{"compound": "Zn4N", "space_group": "Pm-3m", "method": "HSE06", "remark": "doubtful: it includes the strain energy of another functional's geometry", "formation enthalpy [eV/atom]": 0.41}
{"compound": "NiTi3S6", "space_group": "R-3, #148", "method": "MACE-MPA-0 (machine-learned potential)", "formation enthalpy [eV/atom]": -1.20}
{"compound": "Ni3ZrGe2", "space_group": "P6_3/mmc, #194", "method": "PBEsol", "formation enthalpy [eV/atom]": -0.59}
{"compound": "InBP2", "space_group": "P3m1, #156", "method": "SOGGA11", "formation enthalpy [eV/atom]": 0.14}
{"compound": "AlTlRb2Cl6", "space_group": "P4/mmm, #123", "method": "rev-vdW-DF2", "formation enthalpy [eV/atom]": -1.60}
{"compound": "AlScSi2", "space_group": "P-3m1, #164", "method": "N12", "formation enthalpy [eV/atom]": -0.48}
{"compound": "V6IrCo", "space_group": "I4/mmm", "method": "PET-OMat-S (machine-learned potential)", "formation enthalpy [eV/atom]": -0.25}
{"compound": "LuHOSe", "space_group": "P2_1/m, #11", "method": "WC", "remark": "doubtful: it includes the strain energy of another functional's geometry", "formation enthalpy [eV/atom]": -1.94}
{"compound": "Ti2CoSe4", "space_group": "C2/m, #12", "method": "PBEsol", "formation enthalpy [eV/atom]": -0.98}
{"compound": "Ca2GeSe4", "space_group": "P21/m", "method": "PBEsol", "formation enthalpy [eV/atom]": -1.18}
{"compound": "Ge3SSe3Te2", "space_group": "P3m1, #156", "method": "rev-vdW-DF2", "formation enthalpy [eV/atom]": -0.09}
{"compound": "TaAs2 (tantalum diarsenide)", "space_group": "C2/m, #12", "method": "WC", "remark": "doubtful: it includes the strain energy of another functional's geometry", "formation enthalpy [eV/atom]": -0.51}
{"compound": "ordered Hg0.6Zn0.4S", "space_group": "R3m, #160", "method": "r2SCAN", "formation enthalpy [eV/atom]": -0.47}
{"compound": "ZrTe2 (zirconium ditelluride)", "space_group": "Pa-3, #205", "method": "MACE-MPA-0 (machine-learned potential)", "remark": "doubtful: it includes the strain energy of another functional's geometry", "formation enthalpy [eV/atom]": -0.62, "experiment": "ZrTe2 (P-3m1): formation enthalpy = -294.1 kJ/mol (powder, 298.15 K, fluorine combustion calorimetry)"}
{"compound": "LaTiO3", "space_group": "P3m1", "method": "SevenNet-0 (machine-learned potential)", "formation enthalpy [eV/atom]": -2.93}
{"compound": "Pb2FeTaO6 (lead iron tantalate)", "space_group": "P4/mmm, #123", "method": "MS2", "remark": "not the ground state; doubtful: the run may have ended in a false, metastable or unconverged electronic or spin state", "formation enthalpy [eV/atom]": -1.89}